Q: What does DFT (PBEsol) give for the copper gallium titanium selenide CuGaTi2Se6 (R3, No. 146)?
A: The density is 5.828 g cm⁻³, the ⟨dNN⟩ is 2.497 angstrom, the unit-cell edge length a is 6.367 angstrom, the unit cell dimension c is 17.11 angstrom and the mean first-shell distance ⟨R⟩ for the Se site is 2.548 angstrom.

In experiments on ZnSe (F-43m), the density is 5.3 g/cm³ (zincblende, 300 K) and a = 5.67 Å (cubic).
Q: What does DFT (r2SCAN) give for zinc-blende ZnSe (F-43m, No. 216) (started as zinc blende)?
A: The density is 5.272 g cm⁻³, the ⟨dNN⟩ is 2.453 angstrom, the unit-cell edge length a is 5.666 angstrom and the closest interatomic contact involving zinc is 2.453 angstrom.

Q: What does DFT (PBEsol) give for the cesium potassium palladium silicide CsKPdSi2 (P-6m2, No. 187)?
A: The density is 2.804 g cm⁻³, the ⟨dNN⟩ is 2.687 angstrom, the unit-cell edge length a is 5.853 angstrom, the unit cell dimension c is 6.680 angstrom and the avg. NN distance at the K site (6 neighbors) is 3.541 angstrom.

Task: estimate the rev-vdW-DF2 result for In4Bi4Se8TeS3 (Pm, No. 6).
Answer: density 6.515 g cm⁻³, ⟨dNN⟩ 2.731 angstrom, unit-cell edge length a 6.993 angstrom, unit-cell parameter b 4.121 angstrom, unit cell dimension c 19.09 angstrom and cell angle beta (conventional cell) 94.59 °

Q: What does DFT (r2SCAN) give for the tantalum aluminum phosphide Ta8AlP3 (P422, No. 89)?
A: The density is 13.73 g cm⁻³, the ⟨dNN⟩ is 2.562 angstrom, the unit-cell edge length a is 6.081 angstrom, the unit cell dimension c is 5.127 angstrom and the avg. NN distance at the Al site (10 neighbors) is 2.638 angstrom.

Task: estimate the DFT (r2SCAN) result for AgScSiSe4 (I-4).
Answer: density 4.510 g cm⁻³, ⟨dNN⟩ 2.385 angstrom, unit-cell edge length a 5.779 angstrom, unit cell dimension c 10.95 angstrom and avg. NN distance at the Sc site (4 neighbors) 2.594 angstrom

Task: estimate the DFT (PBEsol) result for the copper iron aluminum telluride CuFe4AlTe8 (P-42m, No. 111) (remark: not the ground state).
Answer: density 6.120 g cm⁻³, ⟨dNN⟩ 2.504 angstrom, unit-cell edge length a 5.607 angstrom, unit cell dimension c 11.52 angstrom and avg. NN distance at the Fe site (4 neighbors) 2.493 angstrom

Task: estimate the DFT (PBEsol) result for the magnesium lutetium hafnium oxide MgLu2HfO6 (R3, No. 146).
Answer: density 8.764 g cm⁻³, ⟨dNN⟩ 2.077 angstrom, unit-cell edge length a 5.457 angstrom, unit cell dimension c 14.30 angstrom and avg. NN distance at the Lu site (6 neighbors) 2.236 angstrom

Task: estimate the DFT (r2SCAN) result for Ni3Ru3GeSi5 (P4mm, No. 99).
Answer: density 7.675 g cm⁻³, ⟨dNN⟩ 2.367 angstrom, unit-cell edge length a 3.128 angstrom, unit cell dimension c 15.31 angstrom and mean first-shell distance ⟨R⟩ for the Ru site 2.662 angstrom

Experiment gives I2 (rhombic, Cmce) a density of 4.93 g/cm³.
Q: What does rev-vdW-DF2 give for iodine (I) (I4/mmm, No. 139)?
A: The density is 5.558 g cm⁻³, the ⟨dNN⟩ is 3.223 angstrom, the unit-cell edge length a is 3.223 angstrom and the avg. NN distance at the I site (4 neighbors) is 3.223 angstrom.

Task: estimate the DFT (r2SCAN) result for the Ta-W-Co compound Ta2W2Co (I4/mmm, No. 139) (remark: not the ground state).
Answer: density 16.56 g cm⁻³, ⟨dNN⟩ 2.702 angstrom, unit-cell edge length a 3.167 angstrom, unit cell dimension c 15.77 angstrom and avg. NN distance at the Co site (8 neighbors) 2.694 angstrom

Task: estimate the DFT (PBEsol) result for Ru2DyBP (Cmcm, No. 63).
Answer: density 9.214 g cm⁻³, ⟨dNN⟩ 2.165 angstrom, unit-cell edge length a 3.816 angstrom, unit-cell parameter b 10.96 angstrom, unit cell dimension c 7.001 angstrom and avg. NN distance at the Dy site (4 neighbors) 2.642 angstrom

Measurements on Mn3Si (β) find a density of 6.6 g/cm³ (high-temperature form).
Q: What does DFT (PBEsol) give for Mn3Si (Pm-3n)?
A: The density is 7.468 g cm⁻³, the ⟨dNN⟩ is 2.270 angstrom, the unit-cell edge length a is 4.410 angstrom and the avg. NN distance at the Mn site (14 neighbors) is 2.563 angstrom.

Q: What does DFT (r2SCAN) give for the Sc-Zr-Ni compound Sc3ZrNi2 (P4/mmm, No. 123)?
A: The density is 5.196 g cm⁻³, the ⟨dNN⟩ is 2.801 angstrom, the unit-cell edge length a is 3.169 angstrom, the unit cell dimension c is 10.93 angstrom and the avg. NN distance at the Ni site (13 neighbors) is 2.893 angstrom.

Q: What does DFT (PBEsol) give for the Mn-Fe compound MnFe (Pm-3m, No. 221)?
A: The density is 8.620 g cm⁻³, the ⟨dNN⟩ is 2.402 angstrom, the unit-cell edge length a is 2.774 angstrom and the closest interatomic contact involving iron is 2.402 angstrom.

Q: What does DFT (r2SCAN) give for the tantalum niobium carbide Ta3NbC5 (Cm, No. 8)?
A: The density is 10.60 g cm⁻³, the ⟨dNN⟩ is 2.153 angstrom, the unit-cell edge length a is 9.973 angstrom, the unit-cell parameter b is 4.378 angstrom, the unit cell dimension c is 7.053 angstrom and the cell angle beta (conventional cell) is 134.9 °.

Measurements on Cu2SrSiS4 (trigonal) find a density of 3.825 g/cm³ (from X-ray cell).
Task: estimate the DFT (r2SCAN) result for Cu2SrSiS4 (P-42_1m, No. 113).
Answer: density 3.690 g cm⁻³, ⟨dNN⟩ 2.357 angstrom, unit-cell edge length a 5.993 angstrom and unit cell dimension c 9.297 angstrom

Experiment gives NdNbO4 (I41/a) a = 5.34, c = 11.476 Å (diffraction).
Task: estimate the DFT (PBEsol) result for scheelite-type neodymium niobate.
Answer: density 6.432 g cm⁻³, ⟨dNN⟩ 1.963 angstrom, unit-cell edge length a 5.282 angstrom, unit cell dimension c 11.15 angstrom and avg. NN distance at the Nd site (8 neighbors) 2.416 angstrom

Task: estimate the DFT (PBEsol) result for the plutonium bismuth nitride Pu4BiN3 (Pm-3m, No. 221).
Answer: density 12.96 g cm⁻³, ⟨dNN⟩ 2.699 angstrom, unit-cell edge length a 5.398 angstrom and avg. NN distance at the N site (6 neighbors) 2.699 angstrom

Task: estimate the DFT (r2SCAN) result for the Pd-Cu compound PdCu15 (P-6m2, No. 187).
Answer: density 9.382 g cm⁻³, ⟨dNN⟩ 2.527 angstrom, unit-cell edge length a 5.095 angstrom, unit cell dimension c 8.343 angstrom and avg. NN distance at the Pd site (12 neighbors) 2.571 angstrom

Q: What does DFT (PBEsol) give for the Cu-Co compound Cu7Co (I4/mmm, No. 139)?
A: The density is 9.268 g cm⁻³, the ⟨dNN⟩ is 2.517 angstrom, the unit-cell edge length a is 5.034 angstrom, the unit cell dimension c is 7.125 angstrom and the avg. NN distance at the Co site (12 neighbors) is 2.518 angstrom.

Q: What does DFT (r2SCAN) give for Al4In2N5Sb (P3m1, No. 156)?
A: The density is 4.935 g cm⁻³, the ⟨dNN⟩ is 1.992 angstrom, the unit-cell edge length a is 3.235 angstrom, the unit cell dimension c is 19.66 angstrom and the avg. NN distance at the Sb site (4 neighbors) is 3.141 angstrom.

Q: What does DFT (r2SCAN) give for Au2MgGeSe4 (I-42m, No. 121)?
A: The density is 6.567 g cm⁻³, the ⟨dNN⟩ is 2.479 angstrom, the unit-cell edge length a is 5.876 angstrom, the unit cell dimension c is 11.82 angstrom and the avg. NN distance at the Au site (4 neighbors) is 2.593 angstrom.

Task: estimate the DFT (r2SCAN) result for Cd2Sn4S3Te3 (P2/m, No. 10).
Answer: density 5.875 g cm⁻³, ⟨dNN⟩ 2.811 angstrom, unit-cell edge length a 7.403 angstrom, unit-cell parameter b 4.273 angstrom, unit cell dimension c 10.53 angstrom and cell angle beta (conventional cell) 90.29 °